First-principles data

- hexagonal NbNi3 (P63/mmc, no. 194): SevenNet-0 (machine-learned potential) volume 12 Å³/atom; vs measured: NbNi3 (Pmmn): volume 12.32 Å³/atom (diffraction)
- trigonal diindium selenide (P-3m1, no. 164): MACE-MPA-0 (machine-learned potential) VRH shear modulus G 13.29 GPa, Young's modulus (Voigt–Reuss–Hill average) 33.03 GPa, elastic stiffness coefficient c11 37.73 GPa, elastic stiffness coefficient c12 5.68 GPa, elastic stiffness coefficient c13 16.70 GPa, elastic stiffness coefficient c33 43.20 GPa
- tetragonal MgSn4Se5 (I4/m, no. 87): DFT-r2SCAN ΔE_f -0.6 eV atom⁻¹
- orthorhombic Ru7Pt (Fmm2, no. 42), -2% uniaxial strain along [010]: DFT-r2SCAN theoretical band gap 0.0 eV
- tetragonal ordered In0.25Al0.75P (P-4m2, no. 115): DFT (LDA) orientationally averaged effective hole mass (harmonic average) 0.297 mₑ
- trigonal CoPt2Cu2 (P-3m1, no. 164), +2.4% uniaxial strain along [0001]: DFT-PBEsol mean ε_trans -0.559 %
- hexagonal LuIn2 (P6/mmm, no. 191): mBEEF D(E) averaged from about 0.2 eV below to about 0.2 eV above E_F 0.380 states/eV per atom, Fermi-surface average of v_F 6.542 10⁵ m/s
- ZnAl2B6 (P6/mmm): AM05 D(E) averaged from about 0.2 eV below to about 0.2 eV above E_F 0.105 states/eV per atom